DFT results

We ran DFT-PBEsol on a (11-20)-oriented Au₄In₂Sb surface (R-3m, #166) (5.4 Å thick) and found that its average nearest-neighbor distance ⟨dNN⟩ is 2.706 Å, its slab thickness d between the centres of the outermost atoms is 4.979 Å and its shortest interatomic distance d_min is 2.625 Å.

We ran DFT-r2SCAN on Al₃AsN₂ (Cmc2₁, #36) and found that its average electron effective mass is 0.35 m₀.

We ran SOGGA on a neutral vacancy on the aluminum sublattice (12-fold site) in Al₅Ca₂Ga₂ (P4/mmm, #123) (36 atoms per supercell, pure elements as reference) and found that its ΔEf is 0.65 eV.

We ran r2SCAN+D3(BJ) on a neutral vacancy on the zinc sublattice (site 2 of 4) in CdSSeZn (R3m, #160) (cell size N_atoms = 48) (remark: doubtful: the moment doesn't fit the electron count, so bands are partly filled on this k-mesh) and found that its net spin magnetization integrated over the cell is 1.246 Bohr magnetons and its highest spin moment of any atom is 0.322 Bohr magnetons.

When a (110)-oriented PdTa surface (P4/mmm, #123) (5.9 Å thick) is calculated with DFT-r2SCAN, the average nearest-neighbor distance ⟨dNN⟩ is 2.736 Å, the slab thickness d between the centres of the outermost atoms is 3.825 Å and the shortest interatomic distance d_min is 2.720 Å.

We ran DFT-PBEsol on In₄NbRh₅ (P4/mmm, #123) and found that its bulk elastic modulus is 184 GPa.

When BrCl₂Tl (Cm, #8) is calculated with PET-OMat-S+D3(BJ) (machine-learned potential), the bulk elastic modulus is 12 GPa.

We ran DFT (LDA) on a (110)-oriented GaNiSc₂ surface (P4/mmm, #123) (4.5 Å thick) and found that its workfunction is 3.77 eV.

When a (10-10)-oriented Bi₂CaIn₂ surface (P6₃/mmc, #194) (8.0 Å thick) is calculated with DFT-r2SCAN, the surface energy per unit area is 0.68 J/m^2.

When a neutral H interstitial in ZrInSb2 (Amm2) (24-atom cell, from the pure elements) is calculated with DFT-PBEsol, the ΔEf is 0.56 eV.

We ran DFT (LDA) on Ag₃Au₅Sn (Imm2, #44) (remark: doubtful: it includes the strain energy of another functional's geometry) and found that its ΔH_mix relative to Ag₈Sn (I4/mmm) and Au₈Sn (I4/mmm) is -45.05 meV atom⁻¹.

We ran DFT-PBEsol on a neutral vacancy on the magnesium sublattice (site 5 of 5) in Mg₁₅Si (P-6m2, #187) (cell size N_atoms = 48) and found that its density of states within about 0.4 eV of the Fermi energy is 0.405 states/eV per atom.

When AsI₆MnTl (P312, #149) is calculated with PET-OMat-S (machine-learned potential) (remark: without LO-TO splitting), the highest-frequency Γ mode without LO–TO splitting is 167 cm⁻¹.

We ran PET-OMAD-S (machine-learned potential) on a (100)-oriented InTe₄Y₅ surface (I4/m, #87) (9.6 Å thick) and found that its surface energy per unit area is 0.77 J/m^2.

When Ta3S2 (I4/mmm) is calculated with rev-vdW-DF2, the volume is 17.0 Å³ per atom. As measured, Ta3S2 (Aem2) has a volume of 18.05 Å³/atom (diffraction).

When a (100)-oriented MgPd₈ surface (I4/mmm, #139) (16.5 Å thick) is calculated with EAM (force field), the surface energy per unit area is 1.74 J/m^2.

We ran DFT (LDA) on Mg2CdZnSe4 (Cm) and found that its calculated lowest direct bandgap is 1.508 eV.

We ran SOGGA on substitutional indium on the zinc site (site 1 of 5) in CdSSe₅Zn₅ (P3m1, #156) (1 out of 15) (remark: doubtful: the moment doesn't fit the electron count, so bands are partly filled on this k-mesh) and found that its net spin magnetization integrated over the cell is 0.875 Bohr magnetons and its highest spin moment of any atom is 0.187 Bohr magnetons.

We ran rev-vdW-DF2 on a neutral tantalum-on-zirconium antisite defect (site 2 of 2) in C₈Ta₅Zr₃ (C2/m, #12) (cell size N_atoms = 48) and found that its density of states within about 0.4 eV of the Fermi energy is 0.284 states/eV per atom.

We ran r2SCAN+rVV10 on substitutional chromium on the aluminum site (next to 8 Al and 4 Ti) in HfGa2-type Al₂Ti (1 out of 16) and found that its density of states within about 0.4 eV of the Fermi energy is 0.480 states/eV per atom.

We ran SevenNet-l3i5 (machine-learned potential) on a (110)-oriented Pt₃Si₄Zr₂ surface (Cmce, #64) (10.1 Å thick) and found that its surface energy per unit area is 1.25 J/m^2.

When AlPSe₃ (R3, #146) is calculated with PET-OMAD-S+D3(BJ) (machine-learned potential), the bulk elastic modulus is 42 GPa.

We ran DFT-PBEsol on the (101) surface of IrRh4Al5 (P4/mmm) (11.7 Å film) and found that its surface energy per unit area is 2.85 J/m^2.

When a neutral lead-on-barium antisite defect in orthorhombic BaO₃Pb (cell size N_atoms = 30) is calculated with B1WC, the calculated largest spacing between adjacent energy levels near the Fermi level is 1.001 eV and the calculated occupied-unoccupied gap is 1.001 eV.